Simulation summary

Q: What does hybrid DFT (HSE06) give for Nb2FeNi9 (space group P4/mmm, no. 123)?
A: The net spin moment is 0.51 μB per atom.

Task: estimate the RS-DDH result for tetragonal BiOI (space group P4/nmm).
Answer: calculated band gap Eg 2.20 eV
Experiment gives it a band gap of 1.8 eV.

Task: estimate the PET-MAD-S 1.6 (machine-learned potential) result for TaRu7 (space group Fm-3m).
Answer: E_f -0.02 eV per atom

Task: estimate the SevenNet-0 (machine-learned potential) result for CoCu8 (space group I4/mmm, no. 139) (remark: without LO-TO splitting).
Answer: ω_max(Γ) 209 1/cm

Q: What does DFT (LDA) give for B4P3As (space group I-42m) (-3% uniaxial strain along [001], other dimensions held)?
A: The calculated lowest direct bandgap is 1.008 eV.

Q: What does DFT (r2SCAN) give for Pt2Zn4GaSi (space group P-6m2, no. 187)?
A: The average volume per atom is 15.3 Å^3/atom.

Q: What does DFT (PBEsol) give for MgAu4As2 (space group P42/mnm, no. 136)?
A: The average volume per atom is 19.4 Å^3/atom.

Task: estimate the WC result for Sr4BaS5 (space group I4/mmm).
Answer: lowest optical phonon frequency at Γ (imaginary shown as negative) 46.33 1/cm

Task: estimate the PET-OMAD-S (machine-learned potential) result for GaAl3AsSb3 (space group P3m1, no. 156).
Answer: bulk modulus B 53 GPa

Task: estimate the DFT (r2SCAN) result for Ba2HfZrF12 (space group C222, no. 21) (+1.5% biaxial strain parallel to (100)).
Answer: strain energy Es 2.952 meV per atom and direction-averaged in-plane stress σip (positive for tension) 2.638 GPa

Task: estimate the r2SCAN+D3(BJ) result for TiTa2WS8 (space group P2/m).
Answer: bulk modulus B 48 GPa

Task: estimate the HSE06+D3(BJ) result for C2H12F6N6Ti (space group C2/m, no. 12).
Answer: calculated band gap Eg 4.62 eV

Task: estimate the r2SCAN+D3(BJ) result for C4H4N8O2 (space group P21/c, no. 14).
Answer: average volume per atom 9.8 Å^3/atom
Measurements on C4H4N8O2 (P21/c) find a volume of 10.03 Å³/atom (153 K, diffraction).

Task: estimate the BEEF-vdW result for Hf5P4 (space group I4/m, no. 87).
Answer: average DOS within approximately ±0.2 eV of the Fermi level 0.525 states/eV per atom

Q: What does MS-PBEl give for Ru4FeAl3 (space group P4/mmm)?
A: The calculated band gap Eg is 0.00 eV.

Q: What does optPBE-vdW give for Co5Pt2Pd (space group R3m) (spins ferromagnetic)?
A: The average DOS within approximately ±0.4 eV of the Fermi level is 1.065 states/eV per atom, the electron spin polarization in an energy window around EF is -61.67 % and the maximum local spin moment is 1.845 μ_B.